Calculated properties

Compound & Symmetry & Case & Theory & Mean atomic volume [Å^3/atom] & measured \\
\hline
Hf$_3$CN$_2$ & P6$_3$22 & - & PBEsol & 12 & - \\
Ce$_2$ZrS$_6$ & P-3m1 & - & PBEsol & 21 & - \\
HfTiO2S2 & Cmmm & - & PBE & 16 & - \\
Ca$_4$PSbO & I4mm & -0.8% biaxial strain in the (001) plane & SevenNet-l3i5 (machine-learned potential) & 24 & - \\
marcasite-type RuTe$_2$ & - & +2.4% uniaxial strain along [100] & PET-MAD-S 1.6 (machine-learned potential) & 23 & unstrained RuTe2 (Pnnm): volume 22.66 Å³/atom (diffraction) \\
Al$_4$SbAs$_3$ & P-43m & -0.75% biaxial strain in the (001) plane & GFN1-xTB (tight binding) & 22 & - \\
IrTe2 & P-3m1 & -1.5% biaxial strain in the (11-20) plane & r2SCAN+D3(BJ) & 24 & unstrained IrTe2 (C2): volume 23.77 Å³/atom (100 K, diffraction) \\
MoZrS$_4$ & Cmmm & - & PET-OMAD-S (machine-learned potential) & 20 & - \\
antifluorite Li2Se & Fm-3m & - & vdW-DF-C09 & 18 & volume 18.05 Å³/atom (diffraction) \\
MgZn$_3$O$_4$ & P-4m2 & +4.5% uniaxial strain along [110] & rigid-ion Morse (force field) & 12 & - \\
Sr$_3$Ti$_2$SnO$_9$ & P4/mmm & - & PBEsol & 12 & - \\
K$_2$HgO$_2$ & I4/mmm & -0.5% uniaxial strain along [110] & PBE+SOC & 21 & unstrained K2HgO2 (I4/mmm): volume 21.47 Å³/atom (diffraction) \\